{"formula": "zinc-blende InP", "sg": "F-43m", "xc": "PET-MAD-S 1.6 (machine-learned potential)", "remark": "without LO-TO splitting", "highest Γ-point phonon frequency [cm^-1]": 292, "lab value": "highest zone-centre phonon = 302 cm⁻¹ (zinc blende, confocal micro-Raman)"}
{"formula": "KAgN2O4", "sg": "Cm, monoclinic", "xc": "SevenNet-l3i5+D3(BJ) (machine-learned potential)", "remark": "without LO-TO splitting", "highest Γ-point phonon frequency [cm^-1]": 1316}
{"formula": "BaHfMoO6", "sg": "F-43m, cubic", "xc": "PET-MAD-S 1.6 (machine-learned potential)", "remark": "without LO-TO splitting", "highest Γ-point phonon frequency [cm^-1]": 881}
{"formula": "In3AlO6", "sg": "R3", "case": "-3.6% biaxial strain in the (0001) plane", "xc": "MACE-MPA-0 (machine-learned potential)", "remark": "without LO-TO splitting", "highest Γ-point phonon frequency [cm^-1]": 657}
{"formula": "Al2B2N3P", "sg": "Cm, monoclinic", "xc": "PET-MAD-S 1.6 (machine-learned potential)", "remark": "without LO-TO splitting", "highest Γ-point phonon frequency [cm^-1]": 959}
{"formula": "MgZnO2", "sg": "P-4m2", "case": "-0.5% biaxial strain in the (001) plane", "xc": "rigid-ion Morse (force field)", "remark": "without LO-TO splitting", "highest Γ-point phonon frequency [cm^-1]": 612}
{"formula": "Hg2Mg2S3Se", "sg": "P3m1, trigonal", "xc": "DFT-PBE", "remark": "without LO-TO splitting", "highest Γ-point phonon frequency [cm^-1]": 345}
{"formula": "NaCl-type lanthanum monosulfide", "xc": "DFT-PBE", "remark": "without LO-TO splitting", "highest Γ-point phonon frequency [cm^-1]": 253}
{"formula": "NiCu2Hg", "sg": "P4/mmm, tetragonal", "xc": "DFT (r2SCAN)", "remark": "without LO-TO splitting", "highest Γ-point phonon frequency [cm^-1]": 217}
{"formula": "AlB2-type zirconium diboride", "sg": "P6/mmm, hexagonal", "xc": "DFT-PBEsol", "remark": "without LO-TO splitting", "highest Γ-point phonon frequency [cm^-1]": 784}
{"formula": "GaTe (gallium telluride)", "case": "nanosheet, biaxial in-plane strain ε = +3%", "xc": "MACE-MPA-0+D3(BJ) (machine-learned potential)", "remark": "without LO-TO splitting", "highest Γ-point phonon frequency [cm^-1]": 240}
{"formula": "half-Heusler TiPtGe", "sg": "F-43m", "xc": "DFT-PBE", "remark": "without LO-TO splitting", "highest Γ-point phonon frequency [cm^-1]": 235}